Calculated properties

Crystal & Space group & Case & Method & Volume [Å3/atom] & experimental value \\
\hline
SnPbNa$_2$Cl$_6$ & R3 & - & DFT (PBEsol) & 28 & - \\
Rh$_2$LaB$_2$O & I4/mmm & - & vdW-DF3-opt1 & 13 & - \\
SnHfO$_4$ & C2/c & - & r2SCAN+SOC & 11 & - \\
Pd$_2$Ti & Fmmm & - & SOGGA & 15 & - \\
ZrRu2Si & Fm-3m & - & PET-MAD-S 1.6 (machine-learned potential) & 15 & - \\
HfSiC$_2$ & Pmn2$_1$ & - & DFT (r2SCAN) & 11 & - \\
HfCl$_4$ & I$\bar{4}$2m & - & DFT (LDA) & 27 & HfCl4 (P2/c): volume 27.35 Å³/atom (diffraction) \\
PbOsNbLi & F$\bar{4}$3m & - & mBEEF & 16 & - \\
Ti$_2$ZrLuP$_2$ & I4mm & +0.75% biaxial strain in the (001) plane & DFT (PBEsol) & 17 & - \\
NiTa & P4/nmm & -0.75% biaxial strain in the (001) plane & DFT (r2SCAN) & 14 & - \\
NiSiGe & F$\bar{4}$3m & - & DFT (r2SCAN) & 14 & - \\
ordered In$_{0.2}$Ga$_{0.8}$As$_{0.8}$Sb$_{0.2}$ & Imm2 & - & DFT (r2SCAN) & 25 & - \\